At the GGA-PBE level, ScTa$_{2}$B$_{6}$ in P6/mmm shows a ΔE$_{f}$ of -0.81 eV atom⁻¹.

According to HSE, AcSeBr in P2$_{1}$/c has a calculated energy band gap of 3.63 eV.

According to r²SCAN, U$_{3}$Ni$_{3}$Bi$_{4}$ in I$\bar{4}$3d has a largest local moment of 2.20 μB.

According to HSE, cristobalite-type BPO4 in I-4 has a calculated lowest direct bandgap of 9.77 eV.

According to r²SCAN, EuIrSi$_{3}$ in I4mm has a mean atomic volume of 17.6 Å^3/atom.

According to r²SCAN, LaRh$_{2}$In$_{3}$ in P6/mmm has a largest local moment of 0.06 μB, a saturation magnetisation μ_0M_s of 0.02 T, an unsigned degree of spin polarisation at E$_{F}$ of 9 % and an energy change from FM to the most stable non-FM ordering of 0.7 meV per magnetic atom.

At the r²SCAN level, SrRuSi in P4/nmm shows a calculated density of 4.70 g/cm³, an energy relative to competing phases of -36 meV/atom, a cohesive energy of 4.90 eV atom⁻¹ and a DOS(E$_{F}$) of 0.28 per eV per atom.

At the r2SCAN+rVV10 level, Sr4Bi2O in I4mm shows a calculated density of 5.96 g/cm³, an energy relative to competing phases of -72 meV/atom and a cohesive energy of 3.98 eV atom⁻¹.

At the r2SCAN+U level, Li3Co5O8 in R-3m (remark: the magnetic order is undecided) shows a largest local moment of 2.55 μB and a saturation magnetisation μ_0M_s of 0.00 T.

According to r2SCAN+rVV10, K2Te3 in Cmc21 (remark: the crystal is unstable) has an energy released on O$_{2}$ uptake of 3.94 eV per molecule.

At the r2SCAN+D4 level, Cl$_{2}$O$_{4}$ in P2$_{1}$/m shows a calculated density of 2.12 g/cm³ and an energy relative to competing phases of 246 meV/atom.

At the GGA-PBE level, Rb$_{2}$FeCl$_{6}$ in I4/mmm shows a magnetization M of 0.22 Bohr magnetons per atom.

According to GGA-PBE, Zr3Ni3Sb4 in I-43d has a calculated lowest direct bandgap of 0.70 eV.

According to r2SCAN+U, Cr$_{3}$F$_{7}$ in P2$_{1}$/m has a calculated density of 3.70 g/cm³ and an energy relative to competing phases of 28 meV/atom.

At the r²SCAN level, ScZrP in Pnma shows a shear modulus of elasticity of 60 GPa and a Young modulus of 153 GPa.

According to GGA-PBE, Fe$_{5}$B$_{2}$P in I4/mcm has a mean atomic volume of 9.6 Å^3/atom. Measurements on it find a volume of 9.70 Å³/atom (diffraction).